{"compound": "PdCo6Au2In3", "space_group": "P3m1", "method": "MACE-MPA-0 (machine-learned potential)", "remark": "doubtful: it relaxed to a cell whose proportions differ from the given one's by over 8%", "volume [Å³ per atom]": 16.0}
{"compound": "TaNbW2", "space_group": "Pmmm", "system": "+1.5% biaxial strain in the (001) plane", "method": "SevenNet-0 (machine-learned potential)", "volume [Å³ per atom]": 17.3}
{"compound": "gallium(II) sulfide", "space_group": "No. 225", "method": "HSE", "volume [Å³ per atom]": 17.7, "measured": "GaS (P63/mmc): volume = 21.57 Å³/atom (diffraction)"}
{"compound": "Ag2BaCuF8", "space_group": "No. 82", "system": "at 15 gigapascals", "method": "MACE-MPA-0 (machine-learned potential)", "volume [Å³ per atom]": 12.4}
{"compound": "Hg6MgPbSe8", "space_group": "No. 6", "method": "PET-OMat-S (machine-learned potential)", "volume [Å³ per atom]": 31.4}
{"compound": "TiMo2S8", "space_group": "P-3m1", "system": "at 1 GPa", "method": "r²SCAN+D3(BJ)", "volume [Å³ per atom]": 22.6}
{"compound": "SrNi2Sn2", "space_group": "I4/mmm", "method": "GGA-PBEsol", "volume [Å³ per atom]": 21.0}
{"compound": "AsCoO4", "space_group": "No. 30", "method": "r²SCAN+rVV10", "volume [Å³ per atom]": 8.7}
{"compound": "UPt2In", "space_group": "I4/mmm", "method": "MACE-MPA-0 (machine-learned potential)", "volume [Å³ per atom]": 20.1}
{"compound": "chalcopyrite silver aluminum selenide", "system": "+0.5% biaxial strain parallel to (001)", "method": "SevenNet-l3i5 (machine-learned potential)", "volume [Å³ per atom]": 25.5, "measured": "unstrained AgAlSe2 (I-42d): volume = 23.83 Å³/atom (diffraction)"}
{"compound": "BaPb3", "space_group": "No. 166", "system": "-0.8% biaxial strain parallel to (0001)", "method": "PET-OMat-S (machine-learned potential)", "volume [Å³ per atom]": 34.5}
{"compound": "Ag2AuSe2", "space_group": "No. 12", "method": "r²SCAN", "volume [Å³ per atom]": 23.9}
{"compound": "HfN5Sc5", "space_group": "No. 12", "system": "at 6 gigapascals", "method": "GGA-PBEsol", "volume [Å³ per atom]": 11.9}
{"compound": "In2S3Ti", "space_group": "No. 11", "method": "r²SCAN+rVV10", "volume [Å³ per atom]": 21.7}
{"compound": "Ni2P2U", "space_group": "No. 129", "method": "LDA", "volume [Å³ per atom]": 13.5}
{"compound": "Cd2BO3F", "space_group": "R-3c", "method": "GGA-PBEsol", "volume [Å³ per atom]": 20.4}